Li₂TaNbO₆ [R3], pressurized to 8 GPa by DFT-LDA => theoretical band gap 3.63 eV
sodium chromite (NaCrO₂) [C2/m], under uniaxial strain of +1.5% in the [001] direction by r2SCAN meta-GGA => theoretical band gap 2.60 eV
WMoSe₄ [P3̄m1], pressurized to 6 GPa by DFT-LDA => theoretical band gap 0.54 eV; vs experiment: Mo0.5W0.5Se2 (monolayer, P63/mmc): optical gap 1.65 eV (monolayer, 12 K, photoluminescence)
anatase-type tin dioxide, at the lattice parameters of ZrO₂ by GLLB-SC => theoretical band gap 3.40 eV; vs experiment: unstrained SnO2 (rutile, P42/mnm): band gap 3.8 eV (powder, UV-vis-NIR diffuse reflectance)
Cs₂PbSnCl₆ [P4/m], under uniaxial strain of -3% in the [110] direction by HSE06@PBE => theoretical band gap 1.90 eV
manganese gallium nitride (Mn₃GaN) [Pm3̄m] by PW91 => theoretical band gap 0.00 eV
rocksalt boron nitride by HSE03 => theoretical band gap 1.90 eV; vs experiment: BN (hexagonal, P63/mmc): band gap 5.9 eV
Fe₂PtPd [I4/mmm] by WC => theoretical band gap 0.00 eV